Calculations on SrTeO4 (P2/c) with PBEsol (remark: without LO-TO splitting) yield a maximum zone-center phonon frequency (no LO-TO splitting) of 767 cm-1. With PET-OMAD-S (machine-learned potential), we obtain for BaPdCdGa (R3m) (+2% uniaxial strain along [0001], other dimensions held) (remark: without LO-TO splitting) a maximum zone-center phonon frequency (no LO-TO splitting) of 174 cm-1. With PBEsol, we obtain for TaW5 (Cmmm) (remark: without LO-TO splitting) a maximum zone-center phonon frequency (no LO-TO splitting) of 219 cm-1. Calculations on NaAg4Br5 (I4/mmm) (-1.6% biaxial strain in the (001) plane) with HSE06 (remark: without LO-TO splitting) yield a maximum zone-center phonon frequency (no LO-TO splitting) of 173 cm-1. When unstrained Si3N4 (P63/m) is measured, the highest zone-centre phonon is 1047 cm⁻¹ (Raman). Calculations on β-Si3N4 (P63/m) (+3.38% shear strain between [0001] and [1-100]) with PBEsol (remark: without LO-TO splitting) yield a maximum zone-center phonon frequency (no LO-TO splitting) of 1040 cm-1. Experimentally, unstrained ZnAl2O4 (Fd-3m) has a highest zone-centre phonon of 758 cm⁻¹ (single crystal, Raman). Calculations on ZnAl2O4 spinel (Fd-3m) (-1.5% biaxial strain in the (001) plane) with PBEsol (remark: without LO-TO splitting) yield a maximum zone-center phonon frequency (no LO-TO splitting) of 767 cm-1. With PBEsol, we obtain for cubic TaRhCoCu (F-43m, #216) (remark: without LO-TO splitting) a maximum zone-center phonon frequency (no LO-TO splitting) of 228 cm-1. With SevenNet-0 (machine-learned potential), we obtain for tetragonal Mg2YCu2 (I4/mmm, #139) (on the lattice of Mg2YPd2) (remark: without LO-TO splitting) a maximum zone-center phonon frequency (no LO-TO splitting) of 279 cm-1.